Simulation summary

HSE06 hybrid DFT run on Zn2SiO4-V (No. 74), -3% (001) biaxial strain finished: mean atomic volume = 9.8 Å³ per atom [expt.: unstrained Zn2SiO4 (Imma): volume 9.90 Å³/atom (diffraction)]
HSE06 hybrid DFT run on PtZr3S6Se2 (No. 166), +1.6% uniaxial deformation along [0001] finished: mean atomic volume = 23.5 Å³ per atom